Q: What does r2SCAN+U give for monoclinic FeV2O6 (C2/c, #15)?
A: The atomic volume is 13.6 A^3/atom.

Task: estimate the r2SCAN+rVV10 result for tetragonal Tl2HgSe4 (I-42d, #122).
Answer: atomic volume 31.7 A^3/atom

Q: What does r²SCAN give for tetragonal RbMn2N2 (I4/mmm, #139)?
A: The density is 4.64 g cm⁻³, the decomposition energy ΔEd (compound minus competing phases) is 31 meV/atom, the cohesive energy per atom is 3.80 eV/atom and the DOS at EF is 0.88 per eV per atom.

Task: estimate the r2SCANh result for Ac2FeCrO6 (R-3).
Answer: E_f -3.05 eV/atom

Q: What does HSE06 give for α-gadolinium(III) sulfide?
A: The maximum atomic magnetic moment μ_max is 6.99 Bohr magnetons, the magnetization is 0.00 T and the energetic preference for ferromagnetism over the lowest-lying alternative ordering is -2 meV per magnetic atom.

Task: estimate the GGA-PBE result for MgZn2-type DyMg2.
Answer: atomic volume 25.9 A^3/atom
Experimentally, it has a volume of 25.53 Å³/atom (diffraction).

Q: What does r²SCAN give for rhombohedral Li5EuS4 (R-3m, #166) (remark: the magnetic order is undecided)?
A: The net magnetic moment μ is 0.60 μ_B/atom.

Task: estimate the r²SCAN result for triclinic KSrNbO4 (P-1, #2).
Answer: density 3.84 g cm⁻³, decomposition energy ΔEd (compound minus competing phases) 25 meV/atom and cohesive energy per atom 5.80 eV/atom

Q: What does r2SCAN+rVV10 give for cubic Cs2CuScCl6 (Fm-3m, #225)?
A: The E_f is -2.13 eV/atom.

Task: estimate the r2SCAN+rVV10 result for trigonal Ba3Au2Zn2Sb4 (P-3m1, #164).
Answer: density 7.18 g cm⁻³, decomposition energy ΔEd (compound minus competing phases) 33 meV/atom, cohesive energy per atom 3.47 eV/atom and DOS at EF 0.04 per eV per atom

Q: What does r²SCAN give for monoclinic CaMnGe2O6 (C2/c, #15)?
A: The density is 4.51 g cm⁻³, the decomposition energy ΔEd (compound minus competing phases) is -4 meV/atom and the cohesive energy per atom is 5.24 eV/atom.

Task: estimate the r²SCAN result for rhombohedral AuSn2P2 (R-3m, #166).
Answer: atomic volume 22.8 A^3/atom